compound, space group, case, functional, result, expt.
Na₈Ta₂O₉, P-1, -, PBE, volume 14.8 Å³ per atom, -
ordered HgTe₀.₅Se₀.₅, P3₂21, -, r2SCAN+rVV10, formation energy -0.19 eV per atom, -
As₂O₃, Fdd2, -, r2SCAN, electronic permittivity by r2SCAN 3.75, -
FeTiNbO6, Pna21, -, r2SCAN+U, largest atomic moment 3.93 μB; magnetisation 0.00 T; lead of parallel spins over the best other order -0.8 meV per magnetic atom, -
TiPdGe, P-62m, -, PBE, net magnetic moment 0.00 μB per atom, -
Mn₄VO₅, C2/m, temperature: 1200, "PET-OMat, by classical dynamics at 300 K", linear thermal expansion at 300 K in dynamics under a universal potential 16.3 10⁻⁶/K, -
RbW2I2Br5, Fdd2, -, r2SCAN+U, density 5.29 g/cm³; energy above competing phases 39 meV/atom, -
hexagonal GdSi₂, -, -, PBE, density 6.08 g/cm³; energy above competing phases 18 meV/atom; cohesive energy 4.86 eV/atom; states at Fermi level 0.44 per eV per atom, GdSi2 (phase not stated): density = 6.43 g/cm³
monoclinic KClO3, P21/m, -, HSE06+D3, volume 16.8 Å³ per atom, volume = 17.05 Å³/atom (diffraction)
pyrochlore Lu₂V₂O₇, Fd-3m, -, r2SCAN+U+rVV10, largest atomic moment 0.83 μB; magnetisation 0.19 T, "ordered moment = 0.97 μB (powder, for V, 5 K, SQUID saturation moment per V), net moment = 0.176 μB/atom (at 5 K, by magnetisation measurements, on a polycrystal)"
Cs₂MoO₄, C2/m, -, HSE06, calculated least direct gap 6.26 eV; density 4.24 g/cm³, "Cs2MoO4 (orthorhombic, Pnma): density = 4.36 g/cm³ (ceramic, 298 K, theoretical density from X-ray lattice parameters, powder XRD)"
La₂Pt₂Pb, P4/mbm, -, r2SCAN, density 11.50 g/cm³; energy above competing phases -36 meV/atom; cohesive energy 5.56 eV/atom; states at Fermi level 0.46 per eV per atom, -
Ba₂Hf₃O₈, Cmmm, -, PBE, volume 14.6 Å³ per atom, -
RaCdSnTe4, I-4, -, r2SCAN+rVV10, volume 39.6 Å³ per atom, -
Ir₃Se₅Br, Cm, -, HSE06, calculated band gap 0.82 eV, -
orthorhombic perovskite CsSrCl₃, -, -, r2SCAN+rVV10, centre of the filled Cs p states -5.64 eV; height of the Cl p band's lower edge above the Cs p band's upper edge 4.29 eV, -